DFT results

[HSE06] (0 0 1)-oriented cotunnite-type MnF2 surface, film 6.9 angstroms in thickness (remark: not the ground state): conduction band minimum below the vacuum level = 3.02 eV
[HSE06] (1 0 0)-oriented Rh2O3(II)-type Ga2O3 surface, film 11.0 angstroms in thickness: conduction band minimum below the vacuum level = 3.47 eV; vs experiment: Ga2O3 (C2/m): electron affinity = 4 eV (single crystal, (100) face, photoemission spectroscopy)